SevenNet-l3i5 (machine-learned potential) run on HfN [I4/mmm] finished: atomic volume = 11.7 Å³/atom; vs expt.: HfN (Fm-3m): volume 11.53 Å³/atom (diffraction)
MACE-MPA-0 (machine-learned potential) run on orthorhombic ordered Mg0.25Zn0.5Hg0.25Se [Pmm2] finished: atomic volume = 26.2 Å³/atom
PBEsol run on zinc-blende CdO finished: atomic volume = 16.3 Å³/atom; vs expt.: CdO (Fm-3m): volume 12.95 Å³/atom (diffraction)
PBE run on LaCoSi [P4/nmm] finished: atomic volume = 20.1 Å³/atom
PBE run on trigonal Os8ScLu3 [P3m1] finished: atomic volume = 17.2 Å³/atom
PBE run on monoclinic HfGe2SiO8 [Pm] finished: atomic volume = 10.1 Å³/atom
PET-OMAD-S (machine-learned potential) run on Zn6S5Se [P-4m2] finished: atomic volume = 19.7 Å³/atom
EAM (force field) run on hexagonal NiPd [P-6m2] finished: atomic volume = 13.3 Å³/atom
PBEsol run on cubic ordered Si0.375Ge0.625 [P-43m] finished: atomic volume = 21.8 Å³/atom
PBE run on trigonal ordered Sn0.5Si0.5C [P3m1] finished: atomic volume = 13.4 Å³/atom
PBEsol run on tetragonal InAl2SrLiP4 [P-42m] finished: atomic volume = 23.3 Å³/atom
PBEsol run on rhombohedral GaInLi3 [R3m] finished: atomic volume = 16.7 Å³/atom
r²SCAN run on hexagonal NiZr6Te2 [P-62m] finished: atomic volume = 21.2 Å³/atom
PBEsol run on monoclinic TiHg4GeSe8 [C2] finished: atomic volume = 26.4 Å³/atom
PBE run on rhombohedral ZnBe3SSe3 [R3m] finished: atomic volume = 18.0 Å³/atom
PBEsol run on tetragonal AlGa2PAs2 [I-4m2] finished: atomic volume = 21.9 Å³/atom
PBEsol run on orthorhombic RuTaO4 [Pmmm] finished: atomic volume = 11.1 Å³/atom
MACE-MPA-0 (machine-learned potential) run on CeFeCoGe2 [I-4m2] finished: atomic volume = 16.5 Å³/atom
MACE-MPA-0+D3(BJ) (machine-learned potential) run on orthorhombic SnZrS4 [Imma] finished: atomic volume = 23.0 Å³/atom
PBE run on rock-salt MgO finished: atomic volume = 9.6 Å³/atom; vs expt.: volume 9.35 Å³/atom (300 K, diffraction)
r²SCAN run on monoclinic Lu2LaCs3S6 [C2/m] finished: atomic volume = 29.5 Å³/atom
PBE run on cubic ordered Sn0.5Ge0.5 [F-43m] finished: atomic volume = 29.9 Å³/atom
PET-OMAD-S (machine-learned potential) run on trigonal InAgAu3 [P3m1] finished: atomic volume = 19.8 Å³/atom
PBEsol run on monoclinic ordered Ga0.5Al0.5As [Cm] finished: atomic volume = 23.0 Å³/atom
r²SCAN run on monoclinic LiNaCO3 [C2/m] finished: atomic volume = 10.6 Å³/atom; vs expt.: LiNaCO3 (P1): volume 10.78 Å³/atom (295 K, diffraction)
PBE run on cubic Cr [Im-3m] (remark: doubtful) finished: atomic volume = 11.5 Å³/atom; vs expt.: volume 11.99 Å³/atom (diffraction)
PBEsol run on rhombohedral ordered In0.6Al0.4As [R3m] finished: atomic volume = 26.0 Å³/atom
PET-OMat-S (machine-learned potential) run on costibite (CoSbS) finished: atomic volume = 17.2 Å³/atom; vs expt.: volume 17.15 Å³/atom (diffraction)
vdW-DF-C09 run on monoclinic Bi2S3 [C2/m] finished: atomic volume = 25.6 Å³/atom; vs expt.: Bi2S3 (Pnma): volume 25.11 Å³/atom (diffraction)
PET-MAD-S 1.6 (machine-learned potential) run on CdZnSe2 [Pmn21] finished: atomic volume = 25.6 Å³/atom
MACE-MPA-0 (machine-learned potential) run on hexagonal ZnTe [P6422] finished: atomic volume = 26.6 Å³/atom; vs expt.: ZnTe (F-43m): volume 28.22 Å³/atom (diffraction)
PBEsol run on monoclinic PtCo [C2/m] finished: atomic volume = 12.9 Å³/atom; vs expt.: PtCo (P4/mmm): volume 13.34 Å³/atom (diffraction)